Simulation summary

In3BN2P2 (P-4m2), -0.75% biaxial strain in the (001) plane
functional: r2SCAN+SOC
V/N: 17 Å^3/atom

AuNa₃S₂ (R-3c)
functional: r²SCAN
E_f: -1.1 eV/atom

aluminium monotelluride (C2/m)
functional: DFT-LDA
density of electronic states g(E) within roughly 0.4 eV on either side of the Fermi level: 0.407 states/eV per atom

Ga₃P₂Sb (Cm)
functional: GGA-PBEsol
E_f: -0.2 eV/atom

LaAg₂Ca (Fm-3m)
functional: GGA-PBEsol
bulk modulus K: 53 GPa

L12 zirconium trialuminide (Pm-3m), P = 12 GPa
functional: HSE
density of electronic states g(E) within roughly 0.2 eV on either side of the Fermi level: 0.418 states/eV per atom
average Fermi velocity: 7.530 10⁵ m/s

MgSiO3 post-perovskite (Cmcm)
functional: r²SCAN
remark: without LO-TO splitting
highest-frequency Γ mode without LO–TO splitting: 828 cm^-1
observed: MgSiO3 (R-3): highest zone-centre phonon = 802 cm⁻¹ (powder, 293 K, Raman spectroscopy)

antiperovskite PtCr₃N
functional: rVV10
remark: not the ground state; doubtful
E_f: -0.3 eV/atom